Computed values

Formula  Symmetry  Case  Functional  Remark  Result  experiment
GaAl3O6  R3, no. 146  neutral Al-on-Ga antisite (Al_Ga), 40-atom cell, from the pure elements  DFT (PBE)  -  defect formation energy -3.00 eV  -
Nb4CN2  I-4m2, no. 119  P incorporated on the N sublattice (P_N) (site 2 of 2), 1 in 10  DFT (PBE)  -  density of states within about 0.4 eV of the Fermi energy 0.468 states/eV per atom  -
TiSnSe4  -  sheet  r2SCAN meta-GGA  -  work function φ 5.86 eV  -
InGa5As2Sb4  P3m1  -  LAK  -  calculated ε(lowest unoccupied) − ε(highest occupied) 0.000 eV  -
Ga2AlSb3  I-4m2  (100) surface, 8.8 Å film  r2SCAN meta-GGA  -  calculated E_gap 0.89 eV  -
(010) CuSn4 surface  Ccce, no. 68  6.0 Å film  DFT (PBE)  -  density of states within about 0.2 eV of the Fermi energy 0.555 states/eV per atom  -
(010) TaVO5 surface  P21/m, no. 11  5.6 Å film  r²SCAN+rVV10  -  E_vac − E_CBM 4.80 eV  -
(001) rock salt manganese(II) oxide surface  Fm-3m, no. 225  10.8 Å film  DFT (PBEsol)  not the ground state  total magnetic moment per atom 2.35 μB per atom  -
LaNbO4  I41/a  (001) surface, 5.8 Å film  optB88-vdW  -  E_vac − E_CBM 2.63 eV  -
rhombohedral antimony  -  -  DFT-LDA  -  average volume per atom 29.7 Å³ per atom  volume = 30.20 Å³/atom (diffraction)
1T-PtSSe  -  -  r2SCAN meta-GGA  doubtful: it includes the strain energy of another functional's geometry  enthalpy of formation -0.41 eV per atom  -
(110) Rb2NaCoF6 surface  Fm-3m, no. 225  6.1 Å film  revPBE  doubtful: the cell isn't fully relaxed  total magnetic moment per atom 0.40 μB per atom  -